First-principles data

We ran SCAN+rVV10 on trigonal V3MoSe2Te6 in #156 and found that its net magnetic moment μ is 0.26 μB per atom. When tetragonal Rb2MnCl4Br2 in #139 (in the unit cell of K2MnCl4Br2) is calculated with GGA-PBEsol, the net magnetic moment μ is 0.33 μB per atom. We ran PBEsol+SOC on tetragonal GdTeSe2O in #129 (+1.2% shear, axes [100] and [001]) and found that its net magnetic moment μ is 1.39 μB per atom. We ran mBEEF on FePdNi in I4mm and found that its net magnetic moment μ is 1.36 μB per atom. When monoclinic Cr2InGaO6 in #6 (in the unit cell of Mo2InGaO6) is calculated with N12-SX, the net magnetic moment μ is 0.60 μB per atom. We ran MGGAC on trigonal BeMn3Te4 in #156 (remark: not the ground state) and found that its net magnetic moment μ is 1.87 μB per atom. When rhombohedral CaMnF6 in #166 is calculated with r²SCAN+rVV10, the net magnetic moment μ is 0.38 μB per atom. We ran HSE12s on trigonal Fe2Si (diiron silicide) in #164 (remark: doubtful: the cells may be in different spin or electronic states, so their differences needn't come from the stated change) and found that its net magnetic moment μ is 1.86 μB per atom. When Fe2CoPt2Ni in P4mm is calculated with LDA, the net magnetic moment μ is 1.46 μB per atom. When tetragonal W5Fe in #123 is calculated with HSE12s, the net magnetic moment μ is 0.43 μB per atom. When tetragonal Ti3Au2Pb in #123 is calculated with GGA-PBEsol, the net magnetic moment μ is 0.17 μB per atom. We ran HSE on rhombohedral Zr2VIn3 in #166 (in the unit cell of Zr2VAl3) and found that its net magnetic moment μ is 0.29 μB per atom. When rhombohedral gadolinium oxyfluoride is calculated with LDA, the net magnetic moment μ is 2.33 μB per atom. We ran GGA-PBEsol on tetragonal MnCu in #123 (remark: doubtful: it relaxed to a cell whose proportions differ from the given one's by over 8%) and found that its net magnetic moment μ is 0.00 μB per atom. When tetragonal EuAgSeF in #129 (ε = +3% along [110], all other strain components zero) is calculated with r²SCAN+SOC, the net magnetic moment μ is 1.74 μB per atom. We ran AM05+U on monoclinic Gd3RbNa2S6 in #12 and found that its net magnetic moment μ is 1.75 μB per atom. When cubic Cr3Si (trichromium silicide) in #225 (in the unit cell of Co3Si) is calculated with PBEsol+SOC, the net magnetic moment μ is 0.01 μB per atom. When cubic K2BiRuO6 in #225 is calculated with TM, the net magnetic moment μ is 0.12 μB per atom. We ran AM05 on tetragonal MgZn5Y4Mn2 in #107 and found that its net magnetic moment μ is 0.55 μB per atom. When Ni2SnO4 in Fd-3m is calculated with r²SCAN+rVV10 (remark: not the ground state), the net magnetic moment μ is 0.57 μB per atom. When cubic Mn2CoGa in #216 (+1.2% biaxial strain parallel to (001)) is calculated with AM05, the net magnetic moment μ is 1.71 μB per atom. Experiment gives Mn2CoGa (F-43m) a net moment of 0.512 μB/atom (at 2 K, by magnetometry, on a single crystal). When cubic Mn3Si (trimanganese silicide) in #223 (in the unit cell of Mo3Si) is calculated with PBEsol+SOC, the net magnetic moment μ is 1.88 μB per atom. We ran r²SCAN+D3(BJ)-ATM on tetragonal YTiInAl in #99 (in the unit cell of YScInAl) and found that its net magnetic moment μ is 0.26 μB per atom. When tetragonal CrWSb4 in #97 is calculated with GGA-PBEsol, the net magnetic moment μ is 0.36 μB per atom. We ran HSE on ErPtBi in F-43m (on the lattice of ErPtSb) (remark: doubtful: the run may have ended in a false, metastable or unconverged electronic or spin state) and found that its net magnetic moment μ is 0.98 μB per atom. When cubic Zr2VMo in #225 is calculated with HSE (remark: not the ground state), the net magnetic moment μ is 1.04 μB per atom. When tetragonal Pd3FeAg2 in #123 is calculated with PBEsol+SOC, the net magnetic moment μ is 0.62 μB per atom. We ran LAK on trigonal RuCo2Ag in #156 (at p = 3 GPa) and found that its net magnetic moment μ is 1.25 μB per atom. We ran r²SCAN on γ′-TiCo3 (+2.4% biaxial strain parallel to (110)) (remark: doubtful) and found that its net magnetic moment μ is 0.70 μB per atom. We ran r²SCAN on tetragonal KMnTe2 in #119 (remark: doubtful: it relaxed to a cell whose proportions differ from the given one's by over 8%) and found that its net magnetic moment μ is 1.00 μB per atom. We ran r²SCAN+SOC on tetragonal Y2MoO2 in #139 (remark: not the ground state) and found that its net magnetic moment μ is 0.80 μB per atom. We ran HSE on half-Heusler DyPtSb and found that its net magnetic moment μ is 1.67 μB per atom.